Computed values

[r²SCAN] hexagonal Laves phase Al₂Zr, In-on-Al substitution (site 1 of 2), 1 in 24: lattice constant a = 5.292 Å, lattice constant c = 8.763 Å, mean distance from the doped site to its 6 nearest neighbours = 2.722 Å, change in volume per atom = 0.987 %
[MACE-MPA-0 (machine-learned potential)] GaInAl₄Te₂Se₄, freestanding sheet: energy of mixing from In5GaTe2Se4 and Al5GaTe2Se4 as such sheets = 3.917 meV/atom
[PBE] GaInPAs [R3m], (112̄0) facet, 8.3 Å film: mean distance to the nearest neighbour = 2.481 Å, distance between the film's outermost nuclei = 7.202 Å, shortest distance between two atoms = 2.366 Å
[PET-OMat-S (machine-learned potential)] NiTiZrSi₃ [Amm2]: shear modulus (Hill average) = 61.31 GPa, Young's modulus (Hill average) = 158.6 GPa, Poisson's ratio (Hill average) = 0.293, longitudinal speed of sound in a polycrystal = 6.375 km/s, transverse speed of sound in a polycrystal = 3.449 km/s, elastic Debye temperature = 463.2 K
[r²SCAN] BAs, (110)-cut slab, about 14 Å thick: ionization energy = 5.3 eV
[MACE-MPA-0 (machine-learned potential)] In4SbP3 [P-43m]: formation energy = -0.2 eV/atom
[SevenNet-l3i5 (machine-learned potential)] SnBaO₂ [P2₁/c]: formation energy = -2.0 eV/atom
[PBEsol] Y₂O₃, (0001)-cut slab, about 10 Å thick: ionization energy = 3.6 eV
[PBE] ZnS [Cm], neutral S vacancy (site 3 of 5), 30-atom cell: calculated widest gap near the Fermi level = 2.213 eV, calculated gap between filled and empty levels = 2.213 eV; vs measured: undoped ZnS (F-43m): band gap = 3.7 eV (295 K, optical transmission)
[PBEsol] Ni₂Pd [Immm], (010) facet, 3.5 Å film: mean distance to the nearest neighbour = 2.415 Å, distance between the film's outermost nuclei = 2.015 Å, shortest distance between two atoms = 2.370 Å
[PBEsol] Zn₂C [Pnnm], Pt-on-Zn substitution, 1 in 16: density of states within about 0.4 eV of the Fermi level = 0.155 states/eV per atom
[PBE] ordered Mg₀.₅Zn₀.₅Se [R3m], Al-on-Zn substitution, 1 in 7: substitution energy = 0.8 eV
[PBE] L12 PtFe₃: density of states within about 0.2 eV of the Fermi level = 1.132 states/eV per atom, spin polarisation near the Fermi level = -37.68 %, largest spin moment on one atom = 2.554 μB; vs measured: ordered moment = 2.7 μB (for Fe)
[LDA] ordered GaTe₀.₅Se₀.₅ [Cm], freestanding sheet, 2 layers (remark: doubtful): ionization energy = 5.5 eV
[TPSS] ilmenite-type MgSiO₃, (0001) facet, 4.6 Å film (remark: doubtful: it includes the strain energy of another functional's geometry): surface energy = 1.1 J/m2
[PBEsol+D3(BJ)] GaAl5P6 [Pm], neutral P interstitial, 24-atom cell, from the pure elements (remark: doubtful: it includes the strain energy of another functional's geometry): formation energy = 3.3 eV
[BLYP] FeB-type LaSi, neutral Si monovacancy, 32-atom cell: density of states within about 0.4 eV of the Fermi level = 0.879 states/eV per atom
[PET-OMat-S (machine-learned potential)] GaFe₂N [P2₁]: volume = 11 Å³/atom
[PBEsol] rutile GeO₂ [P4₂/mnm], (101) facet, 4.8 Å film: ionization energy = 8.2 eV
[LDA] TiSi₂O₆ [C222], neutral O monovacancy (next to 2 Si), 36-atom cell: calculated widest gap near the Fermi level = 3.750 eV, calculated gap between filled and empty levels = 3.750 eV
[rVV10] Mo2S3Se [Cm], sheet, 1 layer: calculated band gap = 1.7 eV; vs measured: Mo2S3Se (alloy, P63/mmc): optical gap = 1.79 eV (1 layer, photoluminescence)
[r2SCAN+D3(BJ)] ScHO₂ [Cmc2₁], freestanding sheet, 2 layers: hole mass (harmonic mean over directions) = 0.746 m_e
[PET-MAD-S 1.6 (machine-learned potential)] GaInS3 [R-3]: shear modulus (Hill average) = 27.46 GPa, Young's modulus (Hill average) = 74.61 GPa, elastic constant C11 = 141.2 GPa, elastic constant C12 = 80.00 GPa, elastic constant C13 = 53.64 GPa, elastic constant C33 = 138.9 GPa
[LDA] ZnCdSSe [Cm], Tl-on-Cd substitution (next to 4 Se), under +1.5% of biaxial strain in the (11-20) plane (on the ordered crystal's own axes), 12.5% Tl: lattice constant a = 7.008 Å, lattice constant b = 3.954 Å, lattice constant c = 13.46 Å, mean distance from the doped site to its 4 nearest neighbours = 2.730 Å, change in volume per atom = 0.681 %
[PBEsol] PaSO [F4̄3m], (110) facet, 4.2 Å film (remark: doubtful: the cells may differ in a second way, such as a distortion that only some of them made, so their differences needn't come from the stated change): work function = 3.7 eV
[PBEsol] VMn [Pm3̄m], (110) facet, 6.0 Å film (remark: doubtful): work function = 4.9 eV
[r²SCAN] rhombohedral MoS₂, freestanding sheet, 1 layer: ionization energy = 6.1 eV; vs measured: MoS2 (2H monolayer, P63/mmc): ionisation energy = 6.02 eV (monolayer, UPS)
[HSE06@PBE] WHfN₂O₂ [C2/m]: calculated band gap = 2.4 eV
[r²SCAN] NiAs-type CrSb [P63/mmc] (remark: doubtful: it includes the strain energy of another functional's geometry): formation energy = -0.1 eV/atom; vs measured: formation enthalpy = -6 kJ/mol (give or take 0.028, at 298 K, by direct synthesis calorimetry)
[r2SCAN+D4] In₆Se₃Te₂S [Cm], freestanding sheet, 1 layer: cleavage energy = 0.2 J/m2
[WC] Ga₂AlB₃N₆ [Cm] (remark: doubtful: it includes the strain energy of another functional's geometry): energy of mixing from GaBN2 and AlBN2 in the R3m structure = -2.425 meV/atom
[WC] TiRh [P-6m2], (11-20) surface, 7.1 Å film: calculated band gap = 0.0 eV; vs measured: bulk TiRh (phase not stated): band gap = 0 eV (a metal, no gap)